DFT results

Within revTPSS, 4Hb-TaS2 is found to have a density of electronic states g(E) within roughly 0.4 eV on either side of the Fermi level of 0.514 states/eV per atom. Within DFT-r2SCAN, Ga2In2AsSb3 [R3m, rhombohedral] is found to have an enthalpy of formation of -0.2 eV atom⁻¹. Within LAK, NaMg3ZnPAs2 [Pmm2, orthorhombic] is found to have a calculated E_gap of 1.4 eV. InPO4 [I41/amd, tetragonal] was studied in DFT-r2SCAN, where its enthalpy of formation equals -2.3 eV atom⁻¹. Within vdW-DF-cx, Sr3Al2Se6 [I4/mmm, tetragonal] is found to have a density of electronic states g(E) within roughly 0.4 eV on either side of the Fermi level of 0.118 states/eV per atom. HfZr3Se6Te2 [P3m1] was studied in r2SCAN+D3(BJ), where its a-axis lattice constant equals 3.823 Å, its c equals 25.39 Å, its density equals 6.104 g/cm3, its ⟨d_NN⟩ equals 2.718 Å, its shortest Te–X distance (X in the first shell) equals 2.877 Å and its maximum first-shell bond length around tellurium equals 2.904 Å. Hf2N [R-3m, rhombohedral] was studied in PET-OMAD-S (machine-learned potential) (remark: without LO-TO splitting), where its maximum zone-center phonon frequency (no LO-TO splitting) equals 549 cm⁻¹. Within TASK, CdZn5S4Te2 [P3m1, trigonal] is found to have a directional harmonic mean hole mass ⟨1/m_h*⟩⁻¹ of 0.365 m0. RbSc2Br7 [Cmmm, orthorhombic] was studied in DFT (LDA), where its calculated E_gap equals 1.7 eV. Lu4HfZrN6 [C2/m, monoclinic] was studied in DFT-r2SCAN, where its mean bond length at the Hf site for 6-fold coordination equals 2.274 Å and its mean bond length at the Zr site for 6-fold coordination equals 2.301 Å. MgZnO2 [Cmmm, orthorhombic] (-0.5% biaxial strain parallel to (001)) was studied in PBEsol on HSE06 bands+SOC, where its directionally averaged electron mobility at room temperature equals 274.7 cm² V⁻¹ s⁻¹, its average in-plane electron mobility at room temperature (strain plane) equals 263.9 cm² V⁻¹ s⁻¹ and its out-of-plane electron mobility at room temperature under in-plane strain equals 296.4 cm² V⁻¹ s⁻¹. TiPtCu [P4/nmm] (on the lattice of TiPtAu) was studied in N12, where its density of electronic states g(E) within roughly 0.2 eV on either side of the Fermi level equals 0.487 states/eV per atom. SrPbCu2O2Te2 [P3m1] was studied in rVV10, where its enthalpy of formation equals -1.0 eV atom⁻¹. Within DFT-r2SCAN, CaWO4 [P2/c] (+1.6% biaxial strain in the (100) plane) is found to have a calculated E_g (direct) of 3.925 eV. Within DFT (LDA), PtAg [P-3m1] is found to have a density of electronic states g(E) within roughly 0.2 eV on either side of the Fermi level of 0.716 states/eV per atom and a Fermi velocity averaged over the Fermi surface of 5.155 10⁵ m/s. CuPtCd4 [P4/mmm, tetragonal] was studied in r2SCAN+SOC, where its density of electronic states g(E) within roughly 0.4 eV on either side of the Fermi level equals 0.379 states/eV per atom. Ge4SeTe3 [Cmmm] was studied in DFT-HSE06, where its calculated E_g (direct) equals 0.238 eV. Within evGW0@r2SCAN, Ba2CdH6 [Fm-3m, cubic] is found to have a calculated E_gap of 3.3 eV. BaIrCoB2 [I-4m2, tetragonal] was studied in DFT-PBEsol (remark: doubtful: it relaxed to a cell whose proportions differ from the given one's by over 8%), where its atomic volume equals 16 Å^3/atom. Within HSE06+D3(BJ), Ti2Mo2S5Te3 [P3m1, trigonal] is found to have an atomic volume of 20 Å^3/atom. CaZrPt2Al [I-4m2, tetragonal] was studied in DFT-HSE06, where its calculated E_gap equals 0.0 eV. Within rVV10, SiSTe [R-3m, rhombohedral] is found to have a calculated E_gap of 0.0 eV. NbLiCu4 [F-43m, cubic] was studied in DFT-PBEsol, where its calculated E_gap equals 0.0 eV. Ga8TeSe7 [P3m1, trigonal] (+1.5% strain applied along the [11-20] axis) was studied in B3LYP+SOC, where its calculated E_g (direct) equals 1.365 eV. MoNbO4 [P-421m] was studied in vdW-DF2, where its atomic volume equals 12 Å^3/atom. Within DFT-r2SCAN, Ba2SiO4 [P21/m, monoclinic] is found to have an atomic volume of 18 Å^3/atom. In the lab, Ba2SiO4 (Pnma) shows a volume of 15.84 Å³/atom (diffraction). V4GeSiN2 [P-6m2] was studied in DFT-PBEsol, where its K_0 equals 215 GPa. Within WC, Ti3AlC [Pm-3m] (-1.2% biaxial strain in the (001) plane) is found to have a min. optical phonon freq. at Γ (imag. as negative) of 227.1 cm⁻¹. Cu2IrMg [P4/mmm, tetragonal] was studied in PET-OMAD-S (machine-learned potential), where its enthalpy of formation equals -0.1 eV atom⁻¹. 3R graphite (C) (shear strain of +3.38% between the [1-100] and [11-20] directions) was studied in rVV10 (remark: without LO-TO splitting), where its maximum zone-center phonon frequency (no LO-TO splitting) equals 1565 cm⁻¹. In the lab, unstrained C (diamond, Fd-3m) shows a highest zone-centre phonon of 1332 cm⁻¹ (single crystal, T2g, Raman). Within PBEsol on HSE06 bands+SOC, ZnAl2Te4 [P-42m, tetragonal] is found to have a directionally averaged electron mobility at room temperature of 266.5 cm² V⁻¹ s⁻¹, a basal-plane electron mobility at room temperature of 273.4 cm² V⁻¹ s⁻¹, a c-axis component of the electron mobility tensor at room temperature of 252.5 cm² V⁻¹ s⁻¹, a hole mobility μ_h at room temperature (averaged over directions) of 70.19 cm² V⁻¹ s⁻¹, a basal-plane hole mobility at room temperature of 75.46 cm² V⁻¹ s⁻¹ and a hole drift mobility μ_p (∥ c, T = 300 K) of 59.66 cm² V⁻¹ s⁻¹. Within DFT-PBEsol, MgScNO [P4/mmm, tetragonal] is found to have an atomic volume of 10 Å^3/atom.